Formula & Space group & Case & Method & Remark & Result & measured \\
\hline
HfS6Zr2 & P-3m1, No. 164 & - & optB88-vdW & - & electron band mass 0.65 m_e & - \\
B2 AlRu & - & - & MACE-MPA-0 (machine-learned potential) & - & average volume per atom 13.6 Å³/atom & volume = 13.39 Å³/atom (diffraction) \\
Ba2MoO6Ti & P4/mmm, No. 123 & - & DFT-PBEsol & - & N(E) within ~0.2 eV of EF 0.269 states/eV per atom & - \\
YNi2P2 & I4/mmm & - & PET-OMat-S (machine-learned potential) & without LO-TO splitting & ω_max(Γ) 388 cm⁻¹ & - \\
AlN2Sc & P4/mmm, No. 123 & - & DFT-PBE & - & electron band mass 0.24 m_e & - \\
Pb4SSeTe2 & C2/m, No. 12 & - & PET-OMat-S (machine-learned potential) & - & shear modulus (VRH average) 22.36 GPa; modulus of elasticity (Hill average) 57.09 GPa; Poisson's ratio (Voigt–Reuss–Hill average) 0.276; longitudinal sound velocity vl (polycrystalline) 3.049 km/s; transverse wave speed cT in a polycrystalline solid 1.695 km/s; elastic Debye temperature θD 177.3 K & - \\
NaRu3Si2 & P6/mmm, No. 191 & - & DFT-PBEsol & - & N(E) within ~0.2 eV of EF 1.008 states/eV per atom; degree of spin polarisation around EF -2.54 %; max. atomic spin moment ms 0.456 μB & - \\
MoSi4W & C2/m, No. 12 & +2% equibiaxial strain in (001) & DFT-PBEsol & - & average volume per atom 13.7 Å³/atom & - \\
PbCd2SSe2 & P-3m1 & +1.2% biaxial strain in the (0001) plane & DFT-PBE & without LO-TO splitting & ω_max(Γ) 195 cm⁻¹ & - \\
MoN2Ta & P-6m2, No. 187 & - & DFT-PBE & - & N(E) within ~0.2 eV of EF 0.469 states/eV per atom; mean Fermi velocity ⟨vF⟩ 4.646 10⁵ m/s & - \\
C2Nb3W & Cm, No. 8 & uniaxial [001] strain of +1% & DFT-PBEsol & - & average volume per atom 13.4 Å³/atom & - \\
Ba8H2OSb4 & I4/mmm, No. 139 & - & BLYP & doubtful: it includes the strain energy of another functional's geometry & formation energy -1.17 eV per atom & - \\